DFT results

Task: estimate the GGA-PBE result for Na$_{2}$MnZnSb$_{2}$ (P$\bar{4}$m2, tetragonal).
Answer: a-axis lattice constant 4.418 Å, lattice parameter c 7.533 Å, crystallographic density D$_{x}$ 4.629 g cm⁻³ and average nearest-neighbour interatomic distance 2.932 Å

Task: estimate the rev-vdW-DF2 result for AlBN$_{2}$ (Cm, monoclinic) (under an applied pressure of 12 GPa).
Answer: m$_{e}$* 1.12 m_e

Q: What does DFT-LDA give for hexagonal Ni$_{2}$Si?
A: The electronic density of states near the Fermi level (within about 0.2 eV) is 0.534 states/eV per atom.

Q: What does vdW-DF-cx give for ordered Sn$_{0.75}$Si$_{0.25}$C (Amm2, orthorhombic) (ordered variant in Imm2)?
A: The m$_{e}$* is 0.28 m_e.

In the lab, MgSiO3 (Pnma) shows a volume of 8.12 Å³/atom (diffraction).
Task: estimate the GGA-PBE result for MgSiO$_{3}$ (Pnma, orthorhombic).
Answer: volume per atom 8.4 Å^3/atom

Q: What does PET-OMat-S (machine-learned potential) give for ScTlS$_{2}$ (P6$_{3}$/mmc, hexagonal) ((10$\bar{1}$0) biaxial strain, ε$_{∥}$ = +2.4%, ε$_{⊥}$ = 0)?
A: The strain energy E$_{s}$ is 9.947 meV/atom and the mean in-plane stress (negative in compression) is 2.643 GPa.

Q: What does GGA-PBE give for Mn$_{2}$Co$_{2}$N (Cmmm, orthorhombic)?
A: The a-axis lattice constant is 5.720 Å, the b-axis length is 6.473 Å, the lattice parameter c is 2.807 Å, the crystallographic density D$_{x}$ is 7.726 g cm⁻³ and the average nearest-neighbour interatomic distance is 1.908 Å.

Experiment gives ZnTe (F-43m) a Debye temperature of 223 K.
Q: What does GGA-PBEsol give for ZnTe (P6$_{2}$22, hexagonal)?
A: The Debye temperature Θ$_{D}$ from the average sound velocity is 241.7 K.

Q: What does GGA-PBEsol give for ZrMoP2 (Imm2) (+1% uniaxial strain along [001])?
A: The distance from P to its farthest first-shell neighbor is 2.623 Å and the average Poisson strain is -0.297 %.

Q: What does rev-vdW-DF2 give for WRuAl3 (I4mm)?
A: The electronic density of states near the Fermi level (within about 0.2 eV) is 0.759 states/eV per atom.

Q: What does GGA-PBE give for Cd8S4Se3Te (Pm) (-1% uniaxial strain along [001])?
A: The distance from Cd to its farthest first-shell neighbor is 2.823 Å and the average Poisson strain is 0.309 %.

Task: estimate the rigid-ion Morse (force field) result for MgZnSiO$_{4}$ (I2$_{1}$2$_{1}$2$_{1}$, orthorhombic).
Answer: volume per atom 11.5 Å^3/atom